DFT results

## MoSSe (space group P-6m2), point defect P_Se, 1 out of 8
r2SCAN+D3(BJ) results
remark: doubtful
net spin moment of the cell: 0.124 μB
largest spin moment on one atom: 0.020 μB

## ZrSiC2 (space group R3m), point defect Zr_Si⁰, simulation box of 28 atoms
PBE0@PBE results
computed widest gap near the Fermi level: 2.182 eV
computed gap between filled and empty levels: 2.182 eV

## layered hexagonal aluminum nitride(10-10) surface, d_slab = 14.3 Å
PBEsol results
surface energy: 1.99 J/m²

## BaFe2S4(100) surface (space group I4/m), d_slab = 10.9 Å
PBE results
remark: doubtful
density of states within about 0.2 eV of the Fermi level: 0.875 states/eV per atom

## B3 zirconium carbide
PBEsol results
volume: 16.0 Å³ per atom
observed: ZrC (Fm-3m): volume 12.98 Å³/atom (298 K, diffraction)

## Zn2STe(11-20) surface (space group P3m1), d_slab = 4.0 Å
HSE03 results
ionization potential: 6.34 eV

## half-Heusler YNiBi (space group F-43m), neutral Bi interstitial, 24-atom cell, from the pure elements
PBEsol results
formation energy: 4.67 eV

## CaGaGeH (space group P3m1), (11-20) surface, 4.2 Å film
LDA results
ionization potential: 4.15 eV

## Ti2SiGe (space group P21/m), (010) surface, 5.4 Å film
PBEsol results
computed band gap: 0.00 eV

## Li2TaSbO6 (space group R-3), point defect Vac_Li⁰, simulation box of 40 atoms
PBE results
remark: doubtful: the cells may differ in a second way, such as a distortion that only some of them made, so their differences needn't come from the stated change
mean outward shift of the defect site's first shell of neighbours: 0.108 Å
largest shift of a host atom: 0.701 Å

## GaAl2P3(11-20) surface (space group P3m1), d_slab = 3.9 Å
PBE results
electron affinity: 3.76 eV

## Cd2SSe (space group P3m1), point defect Se_S⁰, simulation box of 36 atoms
HSE06@PBE results
computed widest gap near the Fermi level: 1.701 eV
computed gap between filled and empty levels: 1.701 eV